Computed values

Au1 Cd1 Li1 Sn1 (space group F-43m) by DFT (PBEsol) => bulk modulus 73 GPa
ZrMo3N4 (space group P-6m2), P3m1 order with 6% unlike pairs by DFT (PBEsol) => bulk modulus 338 GPa
Hf1 N3 Zr2 (space group P2/m) by MACE-MPA-0 (machine-learned potential) => bulk modulus 258 GPa
Se5 Te1 Zn6 (space group P3m1) by PET-OMat-S (machine-learned potential) => bulk modulus 53 GPa
Co1 F6 Hf1 (space group Fm-3m) by PET-OMat-S (machine-learned potential) => bulk modulus 81 GPa
Mg2 S1 Te3 Zn2 (space group Pmm2) by PET-OMat-S (machine-learned potential) => bulk modulus 41 GPa
Ge1 N2 Zn1 (space group R-3m) by DFT-LDA => bulk modulus 225 GPa
Al4 S1 Se3 (space group P3m1) by PBE+D3(BJ) => bulk modulus 31 GPa
Co1 Fe2 Mn1 Ni8 (space group C2/m) by MEAM (force field) => bulk modulus 185 GPa
O2 Pb1 Te1 Ti1 (space group P4/mmm) by DFT (PBE) => bulk modulus 86 GPa
Ge2TeSe (space group Pmc21) by rVV10 => bulk modulus 25 GPa [experiment: Ge2TeSe (alloy, R3m): bulk modulus 43 GPa (synchrotron powder XRD in a diamond anvil cell)]
TiNbO4 (space group Imm2) by SevenNet-0 (machine-learned potential) => bulk modulus 92 GPa
Mg1 Pb1 Se1 Te1 (space group R3m) by PET-OMat-S (machine-learned potential) => bulk modulus 44 GPa
Li1 O3 Ta1 (space group P4/mbm) by SevenNet-l3i5 (machine-learned potential) => bulk modulus 148 GPa [experiment: Li1 O3 Ta1 (R3c): bulk modulus 124.6 GPa (single crystal, 298 K, constant E, Reuss value from measured single-crystal elastic constants)]
Si2 Ta1 Ti1 (space group P-6m2) by MACE-MPA-0 (machine-learned potential) => bulk modulus 122 GPa
Fe1 Ni5 (space group P-3m1) by EAM (force field) => bulk modulus 200 GPa
Ga1 O3 Sc1 (space group R3) by MACE-MPA-0 (machine-learned potential) => bulk modulus 141 GPa
Co2 I1 N1 (space group P-4m2) by DFT (PBEsol) => bulk modulus 105 GPa
ZrTiO4 (space group R-3m) by MACE-MPA-0 (machine-learned potential) => bulk modulus 237 GPa [experiment: ZrTiO4 (columbite-type (alpha-PbO2), disordered cations, Pbcn): bulk modulus 144 GPa (ceramic, 300 K, high-pressure x-ray diffraction)]
BaGaGeH (space group P3m1) by DFT (PBE) => bulk modulus 41 GPa
β-InSe by DFT-LDA => bulk modulus 29 GPa [experiment: InSe (γ, R3m): bulk modulus 24 GPa (single crystal, single-crystal XRD)]
O6 Pb2 Sn1 Ti1 (space group Fm-3m), at a pressure of 3 GPa by DFT (PBEsol) => bulk modulus 190 GPa
rock-salt AlAs (space group Fm-3m) by PW91 => bulk modulus 82 GPa [experiment: AlAs (F-43m): bulk modulus 77.2 GPa]
Ni2 Pt1 Si4 Zr1 (space group Pm) by MACE-MPA-0 (machine-learned potential) (remark: doubtful: it relaxed to a cell whose proportions differ from the given one's by over 8%) => bulk modulus 144 GPa
Cu1 In1 Li2 (space group Fm-3m) by PET-OMat-S (machine-learned potential) => bulk modulus 41 GPa
Si1 Ta1 (space group Fm-3m) by r2SCAN meta-GGA => bulk modulus 169 GPa
C4 Si3 Sn1 (space group Cm) by GFN1-xTB (tight binding) => bulk modulus 191 GPa
Hg1 Mg2 Se1 Te2 (space group I-4m2), constrained to the Cd2HgSeTe2 lattice by PET-OMAD-S (machine-learned potential) => bulk modulus 34 GPa
C3 Ge1 Si2 (space group P3m1), constrained to the PbSi2C3 lattice by MACE-MPA-0 (machine-learned potential) => bulk modulus 82 GPa
Al1 Ga1 In2 O6 (space group Cm) by SevenNet-l3i5 (machine-learned potential) => bulk modulus 107 GPa
S4 Sn1 V1 (space group P-3m1) by PBE+D3(BJ) => bulk modulus 41 GPa
Cd3SeTe2 (space group Imm2) by DFT-LDA => bulk modulus 50 GPa